formula & symmetry & system & theory & remark & computed E$_g$^dir [eV] & lab value \\
\hline
cubic BaTiO3 & Pm-3m & - & HSE06 & - & 3.283 & band gap 3.41 eV (thermal gap from high-temperature equilibrium conductivity (above 600 C), conductivity minimum vs PO2) \\
Sc$_4$InAlN$_6$ & C2/m & uniaxial strain ∥ [001]: +1% & PBE0 & - & 2.893 & - \\
SnO$_2$ & P4$_2$/nmc & - & GW (G₀W₀@PBE) & - & 1.924 & SnO2 (P42/mnm): band gap 3.5 eV (approximate) \\
TiS3 & P21/m & - & PBE & - & 0.304 & band gap 1.3 eV \\
YScB$_4$N$_6$ & Cm & - & PBEsol0 & - & 4.040 & - \\
LuTaO$_4$ & P$\bar{4}$m2 & - & GW (G₀W₀@PBE) & doubtful & 2.422 & - \\
BaPbSn2O6 & Amm2 & -1.5% biaxial strain in the (100) plane & HSE06@PBE & - & 3.674 & - \\
InGa$_4$N$_5$ & I$\bar{4}$ & - & LDA & - & 1.328 & InGa4N5 (alloy, P63mc): band gap 2.58 eV (film, 51 nm, band-edge photoluminescence peak) \\
BeS$_2$ & Cccm & +1.5% isotropic strain within the (001) plane & SCAN & - & 1.436 & - \\
InSbSe$_2$Te & - & 2D sheet & HSE06 & - & 1.539 & - \\
brookite (TiO$_2$) & - & under uniaxial strain of -3% in the [001] direction, other dimensions fixed & HSE06 & - & 3.778 & unstrained TiO2 (brookite, Pbca): band gap 3.2 eV (approximate) \\
YInGa$_2$O$_6$ & P$\bar{3}$m1 & - & GW (G₀W₀@PBE) & - & 3.718 & - \\
CsRbSnCl$_6$ & F$\bar{4}$3m & - & LDA & - & 2.123 & - \\
Sn$_2$PtS$_2$Se$_4$ & - & 2D sheet, isotropic in-plane strain of +1.6% & PBE & - & 1.302 & - \\
β-NaS & P6$_3$/mmc & uniaxial strain ∥ [0001]: -1% & PBE+D4 & - & 1.226 & - \\
KMgP & P4/nmm & -4.5% biaxial strain in the (110) plane, other dimensions held & HSE06@PBE & - & 2.937 & - \\
RbBe$_2$BO$_3$F$_2$ & R32 & external pressure of 5 GPa & HSE06@PBE & - & 8.901 & RbBe2BO3F2 (R32) at ambient pressure: optical gap 7.75 eV (UV absorption edge) \\
InGa2Al3N6 & P3m1 & -3% uniaxial strain along [0001] & PBEsol & - & 1.369 & - \\
InScN$_2$ & P3m1 & cell parameters taken from InAlN$_2$ & PBE & - & 1.805 & - \\
WMoS$_4$ & - & 2D sheet, uniaxial strain ε$_{yy}$ = +1%, y in-plane and ⊥ shortest lattice vector & TPSS & - & 1.797 & - \\
ScPb2TaO6 & Pmm2 & - & HSE06 & - & 3.819 & - \\
In$_2$PBr & Pmn2$_1$ & uniaxial strain ∥ [100]: +3% & PBE+D3 & - & 0.689 & - \\
Ca$_3$CdO$_4$ & Cmmm & uniaxial strain ∥ [100]: -0.5% & HSE06@PBE & - & 4.549 & - \\
H & Cmmm & - & GW (G₀W₀@LDA) & - & 14.71 & H2 (solid, P63/mmc): band gap 15.0 eV (solid molecular hydrogen) \\
Sn$_3$CdO$_4$ & C2/m & - & HSE06@PBE & - & 1.869 & - \\
alpha-Si$_3$N$_4$ & - & - & GFN1-xTB (tight binding) & - & 5.147 & optical gap 5.6 eV (powder, diffuse reflectance edge) \\
SrTiO$_3$ & R3m & +1.5% isotropic strain within the (11$\bar{2}$0) plane & GW (G₀W₀@PBE) & doubtful: the cells may differ in a second way, such as a distortion that only some of them made, so their differences needn't come from the stated change & 4.357 & unstrained SrTiO3 (cubic perovskite): smallest direct gap 3.75 eV (298 K, Gamma-Gamma) \\
AlGa$_4$As$_5$ & I$\bar{4}$ & - & HSE06@PBE & - & 1.531 & Al0.2Ga0.8As (alloy, F-43m): band gap 1.7 eV (film, host layers of quantum well solar cell) \\
I-AuBr & - & +3% isotropic strain within the (001) plane & PBE+D3(BJ) & - & 1.717 & - \\
ZnHgS2 & P-4m2 & +0.75% uniaxial strain along [100] & HSE06 & - & 1.629 & - \\
Cs2AgSbCl6 double perovskite & Fm-3m & +3% biaxial strain in the (001) plane & revPBE & - & 2.349 & - \\
GaAlB2N4 & Cm & -1.2% biaxial strain in the (001) plane & PBEsol & - & 3.826 & - \\